Relaxed structures from a DFT study of Pb on W's site in WSe2 (P63/mmc)

They can include metastable forms and reference structures, such as a clean host or a free molecule. Learned potentials proposed many of the starting structures, and made any amorphous part.

A periodic cell (PbSe36W17, charge -1, net moment 1 μB), relaxed in DD-RSH-CAM:
54
Lattice="9.9001 0 0 4.95 8.5737 0 0 0 13.1509" pbc="T T T"
Se 1.83 0.813 1.57
Se 4.949 0.935 1.579
Se 8.108 0.867 1.624
Se 3.291 3.813 1.647
Se 6.604 3.817 1.643
Se 9.866 4.03 1.573
Se 8.288 6.687 1.559
Se 11.525 6.679 1.571
Se 4.953 6.684 1.65
W 3.401 1.886 3.284
W 6.481 1.888 3.284
Pb 10.003 1.968 3.285
W 4.954 4.769 3.284
W 8.206 4.898 3.284
W 11.574 4.869 3.284
W 6.712 7.517 3.285
W 13.105 7.526 3.285
W 9.889 7.609 3.284
Se 8.109 0.866 4.944
Se 3.291 3.813 4.921
Se 6.604 3.816 4.924
Se 4.953 6.682 4.92
Se 1.832 0.811 5
Se 4.95 0.934 4.989
Se 9.867 4.028 4.996
Se 8.288 6.687 5.009
Se 11.525 6.678 4.997
Se 3.297 1.904 8.204
Se 6.599 1.903 8.204
Se 9.897 1.903 8.203
Se 4.946 4.761 8.203
Se 8.247 4.76 8.206
Se 11.547 4.76 8.204
Se 6.595 7.619 8.206
Se 9.898 7.621 8.209
Se 13.198 7.621 8.203
W 1.653 0.956 9.86
W 4.953 0.959 9.86
W 8.253 0.956 9.86
W 3.302 3.813 9.86
W 6.601 3.812 9.86
W 9.903 3.813 9.86
W 4.951 6.67 9.86
W 8.251 6.671 9.86
W 11.555 6.67 9.859
Se 3.296 1.904 11.516
Se 6.599 1.902 11.517
Se 9.898 1.903 11.517
Se 4.947 4.761 11.517
Se 8.246 4.76 11.513
Se 11.547 4.761 11.515
Se 6.596 7.62 11.514
Se 9.899 7.619 11.511
Se 13.198 7.621 11.516
